{"formula": "Cs2HgSn3Se8", "sg": "P212121", "case": "on the r2SCAN+rVV10 structure", "xc": "r2SCAN0", "calculated E_gap [eV]": 2.73, "measured": "band gap = 1.96 eV (orthorhombic)"}
{"formula": "beta-Ag2MoO4", "xc": "PBE0", "calculated E_gap [eV]": 4.39, "measured": "optical gap = 3.38 eV (the highest of five samples, the lowest being 3.30 eV, at an unstated temperature, by diffuse reflectance, on a powder)"}